Calculated properties

HSE06+D3 predicts that SbSeI (P63mc) has a computed minimum direct band gap of 1.782 eV, a Hill shear modulus of 9.40 GPa, a Young's modulus (Voigt–Reuss–Hill average) of 24.10 GPa, an elastic stiffness constant C11 of 54.46 GPa, an elastic stiffness constant C12 of 21.41 GPa and an elastic stiffness constant C13 of 6.29 GPa.

DFT-r2SCAN predicts that Hf2Zr2S7Se (P3m1) (+2% uniaxial deformation along [0001], cell otherwise fixed) has a computed minimum direct band gap of 1.339 eV.

HSEsol gives Sn4H6Cl10Si4 (P-1) a computed minimum direct band gap of 4.168 eV.

HSE06@PBE gives sodium lithium tin chloride (NaLiSn4Cl10) (I422) (6 GPa) a computed minimum direct band gap of 3.479 eV.

GLLB-SC gives In2Al2Ga2Te5Se (Cm) a computed minimum direct band gap of 1.807 eV.

DFT-r2SCAN predicts that Ca3GeO (Imma) has a computed minimum direct band gap of 0.387 eV. In experiments on it, the band gap is 0.8 eV (powder, diffuse reflectance).

optB88-vdW predicts that hafnium zirconium titanium selenide (Hf2ZrTiSe8) (P2) (+0.8% (100) biaxial strain) has a computed minimum direct band gap of 0.324 eV.

rMS-RPBEl predicts that magnesium orthosilicate (P-3m1) has a computed minimum direct band gap of 5.134 eV. When Mg2SiO4 (Pnma) is measured, the optical gap is 8.4 eV (optical absorption and reflectivity).

HISS predicts that C6H7NS3 (P21/m) has a computed minimum direct band gap of 2.915 eV.

r²SCAN+D3(BJ) predicts that C8H16N2O8S2 (P-1) (1.5 GPa) has a computed minimum direct band gap of 3.569 eV.

DFT-r2SCAN gives SrCaMg4Al4N8 (P1) (+1.5% biaxial strain in the (001) plane) a computed minimum direct band gap of 2.997 eV.

DFT-HSE06 predicts that Na2SiSe3 (Cmc21) has a computed minimum direct band gap of 3.430 eV and a hole effective mass mh* harmonically averaged over directions of 1.002 m₀.

rVV10 predicts that C26H28N4O2 (P21/c) (at 1 GPa) has a computed minimum direct band gap of 1.977 eV.

PBEsol0 gives MgZnSeTe (R3m) a computed minimum direct band gap of 2.051 eV.

mBEEF predicts that BaSc2Te4O12 (P-1) (-3.6% uniaxial deformation along [100], cell otherwise fixed) has a computed minimum direct band gap of 4.011 eV.

DFT-PBEsol predicts that Rb2InGaAs2O (Cm) (at 4 GPa) has a computed minimum direct band gap of 1.220 eV.

DFT-PBEsol gives scandium gallium nitride (ScGaN2) (P-3m1) a computed minimum direct band gap of 0.925 eV.

DFT (LDA) predicts that CdSiS (P3m1) has a computed minimum direct band gap of 0.804 eV.

DFT-HSE06 predicts that CaPbTe2 (P4/mmm) has a computed minimum direct band gap of 1.469 eV and a median of the optical transition energies of 2.825 eV.

DFT-r2SCAN gives ScSeCl (Pmmn) a computed minimum direct band gap of 1.813 eV.

revTPSS gives LiCuBi2O2S2 (P-4m2) a computed minimum direct band gap of 0.830 eV.

DFT (LDA) gives RbNiO6I (P312) (1.5 GPa) a computed minimum direct band gap of 1.196 eV.

DFT-HSE06 predicts that potassium lanthanum niobium oxide (K2LaNb5O15) (P4/mbm) (-3.6% (001) biaxial strain) has a computed minimum direct band gap of 3.627 eV and a hole effective mass mh* harmonically averaged over directions of 2.327 m₀.

DFT (LDA) gives Na2Ga2SeTe3 (Fmm2) (-2.4% biaxial strain in the (010) plane) a computed minimum direct band gap of 0.469 eV.

GLLB-SC gives GeSiO4 (C2221) (+1% biaxial strain in the (010) plane) a computed minimum direct band gap of 7.723 eV.

HSE06@PBE gives trigonal potassium hexafluorogermanate (+1.2% (0001) biaxial strain) a computed minimum direct band gap of 8.397 eV.

evGW0@PBEsol gives La4Cu4O4SSe3 (P4mm) (uniaxial strain ε = -0.8% along [110]) a computed minimum direct band gap of 2.712 eV.

DFT-PBEsol gives BaCdGeS4 (P21/m) a computed minimum direct band gap of 1.901 eV. Experiment gives BaCdGeS4 (orthorhombic, Fdd2) a band gap of 2.58 eV.

HSEsol predicts that beta-ytterbium borate (remark: 4f levels left out) has a computed minimum direct band gap of 7.333 eV and a median of the optical transition energies of 13.10 eV.

HSE12s gives Hf2Zr2Se7Te (Cm) (uniaxial strain ε = -1% along [001]) a computed minimum direct band gap of 0.390 eV.

evGW@r²SCAN gives orthorhombic barium disilicide (+3.6% biaxial strain in (100), no Poisson relaxation) a computed minimum direct band gap of 1.756 eV. In the lab, BaSi2 (Pnma) shows a smallest direct gap of 1.39 eV (film, 500 nm, 295 K, direct absorption edge from photocurrent spectrum).

DFT-PBEsol predicts that cesium lutetium cadmium telluride (CsLuCdTe3) (Cmcm) has a computed minimum direct band gap of 1.375 eV.